Simulation summary

compound; space group; system; observed; theory; remark; volume per atom [Å3/atom]
trigonal ordered W0.25Mo0.75S1.75Se0.25; P3m1; -1.5% [1-100] uniaxial strain; -; PBE+D3(BJ); -; 17.4
rhombohedral InAlAsCl; R3m; -; -; rev-vdW-DF2; -; 29.0
orthorhombic CoNiGe2; Pmm2; -; -; DFT-PBE; -; 13.1
rhombohedral GeBiSbTe4; R3m; -1.2% [1-100] uniaxial strain; -; DFT (LDA); -; 30.4
NbTi2Si2Ge; P2/m; +4.5% biaxial strain in the (001) plane; -; DFT-PBEsol; -; 15.9
tetragonal Li2TaSe2; P-4m2; -; -; SevenNet-0 (machine-learned potential); -; 20.6
orthorhombic ordered Sr3Sn0.5Ge0.5O; Pmma; Pmma configuration, 33% heteroatomic pairs; -; DFT-PBEsol; -; 25.8
monoclinic ordered PbS0.375Se0.625; Pm; (001) in-plane biaxial strain of +0.8%; -; rev-vdW-DF2; -; 28.7
tetragonal ordered BaHg0.5Zn0.5O2; P4/mmm; (001) in-plane biaxial strain of +1%; -; MACE-MPA-0 (machine-learned potential); -; 19.7
LiCrRu2; Fm-3m; +1% biaxial strain in the (001) plane; -; DFT-r2SCAN; -; 12.3
zinc-blende InSb; F-43m; (001) in-plane biaxial strain of +3%; unstrained InSb (F-43m): volume = 33.98 Å³/atom (diffraction); PET-OMat-S (machine-learned potential); -; 37.4
orthorhombic HgSO4; Pmn21; -; volume = 12.59 Å³/atom (diffraction); DFT-PBE; -; 13.7
cubic Na3GaF6; Fm-3m; -; -; SCAN; -; 13.0
orthorhombic MgSO4; Cmcm; -; volume = 10.96 Å³/atom (4 K, diffraction); SevenNet-0 (machine-learned potential); -; 12.4
hexagonal CaMg4Mn; P-6m2; -; -; DFT-PBE; -; 24.6
Fe3SeTe2; P4mm; +3% uniaxial strain along [100]; -; PBE+D3(BJ); -; 19.4
alpha-cristobalite GeO2; -; -; GeO2 (P42/mnm): volume = 9.20 Å³/atom (diffraction); DFT-r2SCAN; -; 14.7
hexagonal SiO2; P6422; +4.5% [1-100] uniaxial strain; unstrained SiO2 (P6222): volume = 13.23 Å³/atom (diffraction); DFT-r2SCAN; -; 13.9
1T-HfS2; -; -2% [1-100] uniaxial strain; -; PBE+D3(BJ); -; 21.4
monoclinic LaAgSeTe; P21/c; -; -; DFT-PBE; -; 27.1
α-HFeO2; -; +1% [100] uniaxial strain; unstrained HFeO2 (Pnma): volume = 8.63 Å³/atom (273 K, diffraction); MACE-MPA-0 (machine-learned potential); -; 9.2
trigonal ordered In0.5Ga0.25Al0.25O; P-31m; (0001) in-plane biaxial strain of -1%; -; PET-OMAD-S (machine-learned potential); -; 12.1
tetragonal ordered Zn0.5Cd0.5O; P4/mmm; -; -; DFT-r2SCAN; -; 11.6
Ti3NiSi4; Pm; -; -; DFT-PBEsol; -; 13.7
tetragonal BaAl4; I4/mmm; P = 2 GPa; -; DFT-PBEsol; -; 22.3
AlGaB4N6; Pm; -; -; DFT-PBEsol; -; 7.5
spinel ZnIn2O4; -; (001) in-plane biaxial strain of +1%; -; MACE-MPA-0 (machine-learned potential); -; 13.3
Ba4MoWCr2O12; I4/mmm; -; -; MACE-MPA-0 (machine-learned potential); not the ground state; 13.8
rhombohedral SbGaSeTe2; R3m; -; -; DFT (LDA); -; 26.7
tetragonal ordered ZnS0.5Se0.5; P-4m2; -; -; PBE+D3(BJ); -; 20.9
face-centered cubic Pt; -; P = 10 GPa; Pt (Fm-3m) at ambient pressure: volume = 15.09 Å³/atom (diffraction); DFT-PBE; -; 15.0
CsCl-type RbF; -; -; RbF (Fm-3m): volume = 22.43 Å³/atom (diffraction); PBE+D3(BJ); -; 20.0